Sc5Ga3 (P63/mcm): theory against experiment

### Lattice constant c
| source | value | notes |
|---|---|---|
| RPBE | 6.019 Å | calculated |
| DFT-r2SCAN | 5.946 Å | calculated |
| r2SCAN0 | 5.995 Å | calculated |
| rev-vdW-DF2 | 5.895 Å | calculated |
| LAK | 5.967 Å | calculated |
| B3LYP | 6.114 Å | calculated |
| DFT-HSE06 | 5.981 Å | calculated |
| PBE+D3 | 5.836 Å | calculated |
| r2SCAN+rVV10 | 5.916 Å | calculated |
| DFT-PBEsol | 5.858 Å | calculated |
| vdW-DF3-opt2 | 5.883 Å | calculated |
| DFT (LDA) | 5.776 Å | calculated |
| DFT-PBE | 5.948 Å | calculated |
| PBE0 | 5.973 Å | calculated |
| experiment | 6.036 Å | Si3Mn5 type |

### Lattice constant a
| source | value | notes |
|---|---|---|
| DFT (LDA) | 7.916 Å | calculated |
| PBE+D3 | 8.014 Å | calculated |
| BEEF-vdW | 8.124 Å | calculated |
| DFT-PBEsol | 8.013 Å | calculated |
| rVV10 | 8.114 Å | calculated |
| r2SCANh | 8.068 Å | calculated |
| DFT-r2SCAN | 8.08 Å | calculated |
| r2SCAN+rVV10 | 8.058 Å | calculated |
| DFT-HSE06 | 8.066 Å | calculated |
| DFT-PBE | 8.109 Å | calculated |
| revTPSS | 8.047 Å | calculated |
| PBE0 | 8.084 Å | calculated |
| vdW-DF-cx | 8.025 Å | calculated |
| SCAN | 8.054 Å | calculated |
| experiment | 8.067 Å | Si3Mn5 type |

### Formation energy
| source | value | notes |
|---|---|---|
| RPA, on the r2SCAN structure | -0.56 eV/atom | calculated |
| revPBE | -0.514 eV/atom | calculated |
| PBE0 | -0.582 eV/atom | calculated |
| DFT-PBEsol | -0.547 eV/atom | calculated |
| DFT (LDA) | -0.554 eV/atom | calculated |
| DFT-PBE | -0.523 eV/atom | calculated |
| r2SCANh | -0.597 eV/atom | calculated |
| DFT-r2SCAN | -0.587 eV/atom | calculated |
| vdW-DF2 | -0.426 eV/atom | calculated |
| DFT-HSE06 | -0.581 eV/atom | calculated |
| PBE+D3 | -0.552 eV/atom | calculated |
| r2SCAN0 | -0.613 eV/atom | calculated |
| PET-OMat (a learned potential that was trained on PBE), at its own relaxed structure and not DFT's | -0.526 eV/atom | calculated |
| rev-vdW-DF2 | -0.54 eV/atom | calculated |
| experiment | -475 kJ/mol, or -0.616 eV per atom | formation enthalpy, give or take 0.021, by high-temperature direct synthesis calorimetry |